[PET-OMAD-S (machine-learned potential)] In3Ga2P5 in I-4m2: volume = 23.2 Å³/atom
[PBEsol] BaNbMnAs2 in I-4m2: volume = 21.8 Å³/atom
[WC] rutile SnO2 in P42/mnm: volume = 12.6 Å³/atom; vs experimental value: volume 11.97 Å³/atom (diffraction)
[SevenNet-l3i5 (machine-learned potential)] SrCoNiAs2 in I-4m2: volume = 18.2 Å³/atom
[PBE] Fe2CoPt2Mn3 in C2/m: volume = 13.6 Å³/atom
[PBE] Si7Ge in P-43m: volume = 20.8 Å³/atom
[PBE] Nb4C3N in Pm-3m: volume = 11.2 Å³/atom
[PBEsol] Al2B3As4P in Cm: volume = 16.5 Å³/atom
[PBEsol] In4AlAs3PSb in P1: volume = 27.5 Å³/atom
[r²SCAN] GeHf2O6 in C222: volume = 21.7 Å³/atom
[PET-OMat-S (machine-learned potential)] TaNbP2 in Imm2: volume = 16.0 Å³/atom
[PBEsol] Hf8Al3Ge in P422: volume = 19.5 Å³/atom
[PBEsol] Ta2NbC3 in P-3m1: volume = 11.0 Å³/atom
[rigid-ion Morse (force field)] ilmenite NiTiO3: volume = 10.4 Å³/atom; vs experimental value: volume 10.08 Å³/atom (diffraction)
[PBE+D3(BJ)] InGaSe2 in P6_3mc: volume = 26.9 Å³/atom
[PBE] Ba3Sr3Pb2SO in I-42m: volume = 35.8 Å³/atom
[PBEsol] WN in P6_3mc: volume = 11.5 Å³/atom; vs experimental value: WN (P-6m2): volume 10.23 Å³/atom (diffraction)
[PET-OMat-S (machine-learned potential)] 6H-ZnS in P63mc: volume = 20.2 Å³/atom; vs experimental value: ZnS (16-layer polytype, P63mc): volume 19.78 Å³/atom (diffraction)
[MACE-MPA-0 (machine-learned potential)] diamond-cubic Ge: volume = 23.4 Å³/atom; vs experimental value: volume 22.64 Å³/atom (298 K, diffraction)
[PBEsol] KLiNb2Se4 in P-3m1: volume = 19.8 Å³/atom
[r²SCAN] orthorhombic-II HfO2: volume = 9.8 Å³/atom; vs experimental value: HfO2 (P21/c): volume 11.53 Å³/atom (diffraction)
[LDA] GaCCl in P-3m1: volume = 14.6 Å³/atom
[PET-MAD-S 1.6 (machine-learned potential)] Pb4SeSTe2 in P4/mmm: volume = 31.8 Å³/atom
[PET-OMAD-S (machine-learned potential)] AgCuIn4 in I422: volume = 20.5 Å³/atom